DFT results

* Bi2WO6 [Pca21]: optB88-vdW volume 13.9 Å³ per atom [expt.: volume 13.53 Å³/atom (296 K, diffraction)]
* orthorhombic Al$_{2}$W$_{3}$O$_{12}$: RPBE formation energy -2.33 eV per atom